Ni5Co2Mn (space group Fmm2)
functional: DFT (r2SCAN)
density of states within about 0.4 eV of the Fermi level: 0.820 states/eV per atom
spin polarisation near the Fermi level: -64.41 %
largest spin moment on one atom: 3.622 μB

Zn2Mg2CsAs3 (space group P-4m2), neutral Cs monovacancy (V(Cs)), 32-atom simulation cell
functional: DFT (r2SCAN)
calculated widest gap near the Fermi level: 1.419 eV
calculated gap between filled and empty levels: 0.000 eV

Cu3AsS4 (space group P-43m), Ag at the As position (Ag(As)), 1 of 4 replaced
functional: DFT (PBEsol)
density of states within about 0.4 eV of the Fermi level: 0.528 states/eV per atom

Ag2Te2Se (space group C2/m)
functional: MACE-MPA-0 (machine-learned potential)
bulk modulus: 49 GPa

ZrPtSe2Te2 (space group P3m1), neutral Se vacancy (site 3 of 4), 36-atom cell
functional: r2SCAN+rVV10
density of states within about 0.4 eV of the Fermi level: 0.398 states/eV per atom

GeSi6C (space group Amm2), Sb at the Ge position (Sb(Ge)), 1 of 4 replaced
functional: DFT (PBEsol)
density of states within about 0.4 eV of the Fermi level: 0.154 states/eV per atom

AlZnY2 (space group Fm-3m), (110) facet, 7.5 Å slab
functional: DFT (PBEsol)
surface energy: 1.22 J/m²

Nb8Mo (space group I4/mmm), (100) surface, 9.8 Å film
functional: hybrid DFT (HSE06)
work function: 3.58 eV

Ag2HgGeS3Se (space group Cm), (010) surface, 7.9 Å film
functional: HISS+SOC
calculated band gap: 2.91 eV

InAs (indium arsenide) (space group P42/mnm)
functional: mTASK
calculated smallest direct gap: 0.705 eV
experimental value: InAs (zinc blende, F-43m): band gap 0.42 eV

BiSeO (space group I4/mmm), P at the Se position (P(Se)), 1 of 10 replaced
functional: AM05
remark: doubtful: the moment doesn't fit the electron count, so bands are partly filled on this k-mesh
calculated gap between filled and empty levels: 0.000 eV

stibnite antimony trisulfide
functional: r2SCAN+D4
remark: doubtful: it includes the strain energy of another functional's geometry
formation energy: -0.37 eV per atom
experimental value: formation enthalpy -36 kcal/mol (298 K)

Sc3AuGa2 (space group P4/mmm), (110) surface, 7.2 Å film
functional: DFT (PBEsol)
surface energy: 1.33 J/m²

1T-HfSe2 (space group P-3m1), sheet, 2 layers
functional: r2SCAN+D3(BJ)
ionization potential: 5.88 eV

LiNaSeO4 (space group I-4), N at the O position (N(O)), doped with 25% nitrogen
functional: PBEsol+SOC
net spin moment of the cell: 1 μB
largest spin moment on one atom: 0.548 μB
largest orbital moment on one atom, in size: 0.002 μB

Si2GeSn (space group I212121), neutral Si-on-Sn antisite defect (Si(Sn)), 32-atom supercell, referenced to the pure elements
functional: DFT (LDA)
remark: doubtful: it includes the strain energy of another functional's geometry
formation energy: 0.02 eV

AlInZr2 (space group I-4m2), (100) facet, 4.1 Å slab
functional: HSE12s
work function: 3.73 eV

Zr2ScN3 (space group P-3m1), (10-10) facet, 11.1 Å slab
functional: optB86b-vdW
density of states within about 0.2 eV of the Fermi level: 0.391 states/eV per atom

InSc5YN7 (space group Cm), neutral Li in an interstitial position (Li(i)), 28-atom simulation cell
functional: DFT (LDA)
calculated widest gap near the Fermi level: 0.567 eV
calculated gap between filled and empty levels: 0.000 eV

TiCdTeO6 (space group P312)
functional: MACE-MPA-0+D3(BJ) (machine-learned potential)
lowest optical phonon at the zone centre (negative if imaginary): 100.7 cm⁻¹

4H-tin disulfide (space group P63mc)
functional: HSE06+D3
lattice constant a: 3.648 Å
lattice constant c: 12.17 Å
experimental value: a = 3.645 Å (4H)

B19 AuTi (space group Pmma)
functional: PBEsol+SOC
net magnetic moment: 0.44 μB per atom

NbVO5 (space group Pnma), H substituting for O (site 3 of 4), 1 in 20
functional: r2SCAN+rVV10
remark: doubtful: the moment doesn't fit the electron count, so bands are partly filled on this k-mesh
net spin moment of the cell: 0.833 μB
largest spin moment on one atom: 0.173 μB

BaIn2Te4 (space group I422), neutral Te-on-In antisite, 28-atom cell, from the pure elements
functional: DFT (PBEsol)
formation energy: 2.18 eV